C6H8N2OS (P21/c): calculated and measured properties

Volume. Calculations give 9.93 Å³/atom with r2SCAN+rVV10. Measurements give 9.50 Å³/atom (173 K, diffraction) and 10.33 Å³/atom (150 K, diffraction).